Simulation summary

DFT (r2SCAN) run on tetragonal magnesium imide [P4/nmm, #129], nonmagnetic calculation finished: density = 1.92 g cm⁻³, crystal binding energy relative to isolated atoms = 3.66 eV atom⁻¹
DFT (r2SCAN) run on triclinic Bi4O7 [P-1, #2] finished: mean atomic volume = 15.7 Å^3/atom; vs measured: volume 15.47 Å³/atom (diffraction)
DFT (r2SCAN) run on La3Rh2Pt [P21/m], no spin finished: density = 9.06 g cm⁻³, crystal binding energy relative to isolated atoms = 5.69 eV atom⁻¹, DOS at E_F = 0.462 per eV per atom
DFT (r2SCAN) run on Cu2MoO3 [C2/m] finished: formation energy = -1.15 eV atom⁻¹
DFT (r2SCAN) run on (100)-oriented tetragonal SrMo8O12 surface [P4/mnc, #128] finished: E_surf = 1.28 J/m2
DFT (PBEsol) run on orthorhombic Ca2LuBe2Si3 [Cmcm, #63] finished: G-modulus = 53.6 GPa, Young modulus = 127 GPa
r2SCAN+rVV10 run on triclinic Ru3Bi5 [P-1, #2] finished: formation energy = 0.07 eV atom⁻¹
DFT (r2SCAN) run on tetragonal BaV2Se4 [I422, #97] finished: site magnetic moment (max.) = 1.79 Bohr magnetons, saturation magnetic polarisation J_s = 0.00 T, absolute spin polarisation at the Fermi level = 0.00 %, FM stabilisation energy against the most favourable competing order = -4.7 meV per magnetic atom